Calculated properties

Crystal & measured & Functional & Volume [Å³/atom] \\
\hline
B19 VPt & VPt (P4/mmm): volume 14.08 Å³/atom (diffraction) & PBEsol & 13.8 \\